DFT results

AgCd in P213, No. 198, non-spin-polarized by DFT (r2SCAN) => density ρ 9.48 g/cm3, energy of cohesion 1.99 eV per atom, N(EF) 0.29 per eV per atom
Cs2Hg3S4 in Ibam, No. 72 by r2SCAN+rVV10 => density ρ 6.33 g/cm3, decomposition energy (negative if stable) -49 meV atom⁻¹, energy of cohesion 2.54 eV per atom
Be2AsO2 in P3, No. 143 by hybrid DFT (HSE06) => computed smallest valence-to-conduction band separation at the same k-point 2.29 eV
KCr5Se8 in C2/m, No. 12 by DFT (r2SCAN) => maximum on-site magnetic moment 2.94 μ_B, net magnetization 0.57 T, lowest energy among non-FM spin configurations, referenced to FM 3 meV per magnetic atom
A-type Pr2O3 in P-3m1 by hybrid DFT (HSE06) (remark: 4f levels left out) => computed smallest valence-to-conduction band separation at the same k-point 5.53 eV
La2PdSi3 in P6/mmm by DFT (r2SCAN) => V/N 22.0 Å3/atom
MgAgSb in I-4c2 by DFT (r2SCAN) => density ρ 6.27 g/cm3, decomposition energy (negative if stable) 23 meV atom⁻¹, energy of cohesion 2.64 eV per atom
NiPdF6 in R-3, No. 148 by hybrid DFT (HSE06) => computed smallest valence-to-conduction band separation at the same k-point 3.21 eV
C15 ZrV2 by DFT (PBEsol) => density ρ 6.72 g/cm3, N(EF) 1.74 per eV per atom; vs lab value: density 6.4 g/cm³
TlBO2 in P-6m2 by hybrid DFT (HSE06) => computed energy band gap 3.06 eV
KPaF6 in Fm-3m by DFT (r2SCAN) => magnetization M 0.00 μB per atom
Sc2Fe3Ir in R-3m, No. 166 by DFT (r2SCAN) => heat of formation -0.48 eV per atom
CaCd2As2 in P-3m1, No. 164 by DFT (r2SCAN) => density ρ 5.69 g/cm3, decomposition energy (negative if stable) -86 meV atom⁻¹, energy of cohesion 2.74 eV per atom; vs lab value: density 5.74 g/cm³ (CaAl2Si2 type, X-ray density, X-ray diffraction)
monoclinic yttria in C2/m, No. 12 by DFT (r2SCAN) => modulus of rigidity 69 GPa, E 181 GPa; vs lab value: Y2O3 (Ia-3): shear modulus 66.3 GPa (single crystal, 295 K, Brillouin spectroscopy); Y2O3 (cubic, Ia-3): Young's modulus 173 GPa
thallium(I) bromide in I41md, No. 109 by vdW-DF-cx => V/N 35.0 Å3/atom; vs lab value: TlBr (Pm-3m): volume 31.52 Å³/atom (diffraction)
barium thiosilicate in Pnma, No. 62 by r2SCANh => computed smallest valence-to-conduction band separation at the same k-point 3.81 eV, density ρ 3.20 g/cm3, decomposition energy (negative if stable) 90 meV atom⁻¹; vs lab value: Ba2SiS4 (orthorhombic, Pnma): density 3.93 g/cm³ (X-ray density)
Gd2ZnAl3 in P63/mmc, No. 194 by DFT (PBE) => V/N 20.4 Å3/atom
Hg4SeS3 in Pm by r2SCAN+D4 => heat of formation -0.22 eV per atom
Cd2(CN2)F2 in P2/m, No. 10 by DFT (r2SCAN) => magnetization M 0.00 μB per atom
CsCl-type thallium(I) chloride by r2SCAN+rVV10 => modulus of rigidity 13 GPa, E 35 GPa; vs lab value: shear modulus 9.43 GPa (CsCl type, 298 K, Hill average from single-crystal constants, ultrasonic pulse), Young's modulus 24 GPa
L12 MnNi3 by DFT (PBE) => magnetization M 1.23 μB per atom; vs lab value: saturation moment per atom 1.015 μB (ordered, annealed 3 weeks at 470 C, extrapolated to infinite field and 0 K, specific magnetization)
thallium metaphosphate in P-421c, No. 114 by r2SCAN+rVV10 => bulk elastic modulus 34 GPa
BaCuF5 in C2/c, No. 15 by a study of an altermagnet's splitting in HSE06 (with r2SCAN's k-mesh correction) => average altermagnetic spin splitting (HSE06) 0.026 eV
SrPbSe2 in R-3m by r2SCANh => V/N 30.2 Å3/atom
magnesium cobalt hydride in C2/m, No. 12 by DFT (r2SCAN) => V/N 8.0 Å3/atom
Y2Co2Zn in Immm, No. 71 by DFT (r2SCAN) => density ρ 6.44 g/cm3, decomposition energy (negative if stable) 55 meV atom⁻¹, energy of cohesion 4.01 eV per atom, N(EF) 0.56 per eV per atom
GaTeBr in Pnnm, No. 58 by r2SCAN+D4 => density ρ 4.90 g/cm3, decomposition energy (negative if stable) -48 meV atom⁻¹; vs lab value: GaTeBr (phase not stated): density 4.83 g/cm³
ScTi2Cl6 in C2, No. 5 by r2SCAN+U+rVV10 => maximum on-site magnetic moment 1.71 μ_B, net magnetization 0.06 T, lowest energy among non-FM spin configurations, referenced to FM -45.9 meV per magnetic atom
CaCoN in P42/mmc, No. 131, transition: Néel by r2SCAN linear response, mean field => T_N^MFA (linear response) 1306 K
Ge in P-6m2 by DFT (r2SCAN) => heat of formation 0.12 eV per atom
CaMoO3 in P-1 by r2SCAN+U => V/N 13.1 Å3/atom; vs lab value: CaMoO3 (Pnma): volume 11.84 Å³/atom (diffraction)
CuHfNS in R-3m, No. 166 by DFT (r2SCAN) => V/N 14.0 Å3/atom